CrNbO4 in No. 65 by GGA-PBEsol => volume 10.6 Å³/atom
Ge2SSe in R-3m by GGA-PBE => volume 21.5 Å³/atom
SiO2 in No. 46, biaxially strained by +2.25% in the (100) plane by r²SCAN => volume 18.3 Å³/atom; vs expt.: unstrained SiO2 (P3121): volume = 12.58 Å³/atom (diffraction)
B2 MgAu, 12 GPa by EAM (force field) => volume 17.3 Å³/atom; vs expt.: MgAu (Pm-3m) at ambient pressure: volume = 17.48 Å³/atom (diffraction)
SrGa2 in No. 191, uniaxially strained by +0.8% along [1-100] by PET-OMAD-S (machine-learned potential) => volume 25.1 Å³/atom
B4SbAs3 in No. 215 by PET-OMat-S (machine-learned potential) => volume 15.1 Å³/atom
Cs2NaBiI6 in I4/mmm by GGA-PBE => volume 49.2 Å³/atom
Mg2Zn2SeTe3 in No. 6 by GGA-PBEsol => volume 29.0 Å³/atom